DFT results

Task: estimate the DFT-r2SCAN result for B2NP (Pmc21) (-3.6% (100) biaxial strain).
Answer: total energy per atom referenced to zero strain 49.79 meV/atom and mean in-plane stress σ∥ (positive = tensile) -26.64 GPa

Task: estimate the DFT-r2SCAN result for rock-salt indium mononitride (+0.5% uniaxial deformation along [111]) (remark: without LO-TO splitting).
Answer: highest Γ-point phonon frequency 280 cm⁻¹
Experimentally, InN (F-43m) has a highest zone-centre phonon of 457 cm⁻¹ (film, Raman scattering).

Q: What does OFR2 give for RuW2Nb2C5 (P3m1)?
A: The average volume per atom is 10.7 Å³ per atom.

Q: What does PET-OMat-S (machine-learned potential) give for Mg4RbP2As (P4/mmm) (remark: without LO-TO splitting)?
A: The highest Γ-point phonon frequency is 339 cm⁻¹.

Q: What does DFT-PBEsol give for Na3As-type trilithium phosphide (remark: without LO-TO splitting)?
A: The highest Γ-point phonon frequency is 489 cm⁻¹.

Task: estimate the DFT (LDA) result for antiperovskite Ba3SnO (Pm-3m).
Answer: average volume per atom 30.2 Å³ per atom
When it is measured, the volume is 32.34 Å³/atom (diffraction).

Task: estimate the DFT-r2SCAN result for Cd3Se2Te (P3m1).
Answer: cell length a 4.438 Å, unit-cell edge length c 10.87 Å, mass density 5.579 g/cm3 and average nearest-neighbor distance 2.683 Å

Q: What does GW (G0W0 from r²SCAN) give for AlGa2ScN4 (Amm2) (-0.75% uniaxial deformation along [100])?
A: The theoretical minimum direct energy gap is 4.115 eV.

Q: What does DFT (LDA) give for Cd2MgBe3Se6 (C2)?
A: The E_form is -0.73 eV/atom.

Q: What does HISS give for InBPSb (R3m)?
A: The theoretical band-gap energy is 0.00 eV.

Task: estimate the DFT-PBEsol result for ZnCd2MgSe4 (R3m).
Answer: single-crystal elastic constant C13 37.10 GPa, single-crystal elastic constant C33 90.49 GPa, single-crystal elastic constant C44 14.40 GPa, ν (Hill average) 0.355, polycrystalline longitudinal elastic wave velocity vl 3.885 km/s and polycrystalline shear wave velocity 1.844 km/s

Q: What does revPBE0 give for AuLaO2 (R-3m)?
A: The theoretical minimum direct energy gap is 4.742 eV.